Simulation summary

Q: What does DFT-r2SCAN give for KC3ON4H (C2/c)?
A: The shear modulus of elasticity is 14 GPa and the modulus of elasticity is 35 GPa.

Q: What does r²SCAN+rVV10 give for O10SeUV2 (P-1)?
A: The shear modulus of elasticity is 23 GPa and the modulus of elasticity is 58 GPa.

Q: What does r²SCAN+rVV10 give for Ga7AlO12 (R-3)?
A: The volume per atom is 9 Å³/atom.

Measurements on Re2O7 (P212121) find a volume of 14.38 Å³/atom (diffraction).
Q: What does DFT-r2SCAN give for Re2O7 (P212121)?
A: The volume per atom is 15 Å³/atom.